DFT results

According to DFT-r2SCAN, pyrite FeS2 (Pa-3) (no spin) has an energy of formation of -0.51 eV per atom. In the lab, FeS2 (Pa-3) shows a formation enthalpy of -41 kcal/mol, or -0.593 eV/atom (298 K). At the DFT-r2SCAN level, Y₁₁Ge₁₀ (I4/mmm) shows a density of 5.76 g/cm³, an energy above competing phases of 24 meV/atom, a cohesive energy of 4.97 eV/atom and a states at Fermi level of 0.38 per eV per atom. According to r²SCAN+rVV10, CsAg₃Se₂ (C2/m) has a volume of 25.6 Å³ per atom. Measurements on CsAg3Se2 (C2/m) find a volume of 26.02 Å³/atom (diffraction). According to r²SCAN+U+rVV10, VMoO₂ (Pc) has a calculated least direct gap of 0.25 eV. According to DFT-r2SCAN, AgGe₃Te₄ (Pm) has an energy of the cheapest swap of two unlike atoms of 0.15 eV. At the DFT-r2SCAN level, Fe2CuGe2 (Pmma) shows a density of 7.89 g/cm³, an energy above competing phases of 49 meV/atom, a cohesive energy of 4.18 eV/atom and a states at Fermi level of 0.27 per eV per atom. At the r²SCAN+rVV10 level, MnGa₁₅Bi₈P₈ (C2) shows a density of 6.26 g/cm³, an energy above competing phases of 99 meV/atom, a cohesive energy of 3.23 eV/atom and a states at Fermi level of 0.11 per eV per atom. At the DFT-r2SCAN level, the (10-10) surface of Ca2Pd6P3 (P-62m) shows a work function of 3.71 eV. According to DD-RSH-CAM, as a correction to r²SCAN+rVV10, the (1 0 0) facet of beta-NaGaO₂ has an ionisation energy by DD-RSH-CAM of 8.70 eV and an electron affinity by DD-RSH-CAM of 1.73 eV. At the DFT-PBEsol level, PtGe₂ (Pnnm) shows a net moment of 0.00 μB per atom. At the DFT-HSE06 level, Sr₃Ga₂O₆ (R-3c) shows a calculated band gap of 4.76 eV. According to DFT-r2SCAN, natisite-type Na₂TiGeO₅ has a depth of the self-trapped hole's level of 1.64 eV and a hole self-trapping energy of 0.516 eV.